{"compound": "w-BN", "space_group": "P63mc", "system": "+1.5% shear strain between [11-20] and [0001]", "method": "AM05", "computed band gap [eV]": 5.10, "experimental value": "unstrained BN (phase not stated): band gap = 6.4 eV (300 K, indirect)"}
{"compound": "rhombohedral Pb3CdSe4", "space_group": "#166", "system": "with the lattice vectors of Pb3CdS4", "method": "DFT (PBE)", "computed band gap [eV]": 0.15}
{"compound": "trigonal ordered Ga0.5Al0.5N", "space_group": "#156", "method": "HSEsol", "computed band gap [eV]": 4.16}
{"compound": "rock-salt SrS", "space_group": "#225", "method": "GW (G₀W₀@PBE)", "computed band gap [eV]": 4.05, "experimental value": "band gap = 4.1 eV"}
{"compound": "orthorhombic CuAl", "space_group": "#59", "system": "with the lattice vectors of AgAl", "method": "WC", "computed band gap [eV]": 0.00, "experimental value": "unstrained CuAl (body-centered orthorhombic): band gap = 0 eV (metallic, no gap)"}
{"compound": "tetragonal SnZn2O3", "space_group": "#139", "method": "AM05", "computed band gap [eV]": 0.00}
{"compound": "wurtzite ZnTe", "space_group": "P63mc", "system": "at 3 GPa", "method": "DFT-LDA", "computed band gap [eV]": 1.59, "experimental value": "ZnTe (P63mc): band gap = 2.3 eV (nanostructure, micro-photoluminescence of single nanowires at room temperature)"}
{"compound": "cubic CdSe", "space_group": "#216", "method": "SCAN", "computed band gap [eV]": 0.93, "experimental value": "band gap = 1.7 eV (zincblende, 300 K)"}
{"compound": "cubic ZnS", "system": "P = 2.5 GPa", "method": "LDA+U", "computed band gap [eV]": 2.43, "experimental value": "ZnS (zincblende, F-43m) at ambient pressure: band gap = 3.68 eV (300 K)"}
{"compound": "cubic Li3Bi", "method": "DFT (PBEsol)", "computed band gap [eV]": 0.40, "experimental value": "band gap = 0.7 eV (thermal gap)"}
{"compound": "zinc-blende CdTe", "space_group": "F-43m", "method": "PBE0", "computed band gap [eV]": 2.08, "experimental value": "band gap = 1.44 eV (β, 300 K)"}
{"compound": "Ca4Se3S", "space_group": "Pm-3m", "method": "DFT (PBE)", "computed band gap [eV]": 2.34}
{"compound": "rhombohedral ZrSiC2", "space_group": "#160", "system": "P = 10 GPa", "method": "PBE0@PBE", "computed band gap [eV]": 2.38}
{"compound": "B2NP", "space_group": "Amm2", "method": "HSEsol", "computed band gap [eV]": 0.90}
{"compound": "rhombohedral RbBiS2", "space_group": "#166", "method": "PBEsol+D3(BJ)", "computed band gap [eV]": 1.28, "experimental value": "band gap = 1.36 eV (300 K, thermal gap)"}
{"compound": "rhombohedral BaTiO3", "space_group": "#160", "system": "P = 5 GPa", "method": "GW (G₀W₀@LDA)", "computed band gap [eV]": 3.53, "experimental value": "BaTiO3 (P4mm): band gap = 3.3 eV (n-type)"}
{"compound": "cubic BAs", "space_group": "#216", "system": "P = 7.5 GPa", "method": "GLLB-SC", "computed band gap [eV]": 1.65, "experimental value": "BAs (zincblende, F-43m) at ambient pressure: band gap = 1.82 eV"}
{"compound": "NaCl-type KI", "system": "P = 1 GPa", "method": "MS2", "computed band gap [eV]": 4.86, "experimental value": "KI (rocksalt, Fm-3m) at ambient pressure: band gap = 6.0 eV"}
{"compound": "rhombohedral ordered Zr0.5Ti0.5N", "space_group": "#160", "method": "DFT-LDA", "computed band gap [eV]": 0.00}
{"compound": "cubic NaLi2Sb", "space_group": "#225", "method": "WC", "computed band gap [eV]": 0.72}
{"compound": "purple plague (AuAl2)", "space_group": "#225", "system": "P = 5 GPa", "method": "LDA (VWN)", "computed band gap [eV]": 0.00, "experimental value": "AuAl2 (Fm-3m) at ambient pressure: band gap = 0 eV (a metal, no gap)"}
{"compound": "tetragonal ordered Mg0.5Zn0.5O", "space_group": "#123", "system": "(110) biaxial strain, ε∥ = +2.4%, ε⊥ = 0", "method": "DFT (PBEsol)", "computed band gap [eV]": 1.33, "experimental value": "Mg0.5Zn0.5O (alloy): band gap = 4.5 eV (film, metastable solid solution)"}
{"compound": "tetragonal ordered Ta0.5Nb0.5C", "space_group": "#123", "method": "DFT (PBE)", "computed band gap [eV]": 0.00}
{"compound": "ZnSe", "method": "PBE0@PBE", "computed band gap [eV]": 3.09, "experimental value": "band gap = 2.6 eV (cubic)"}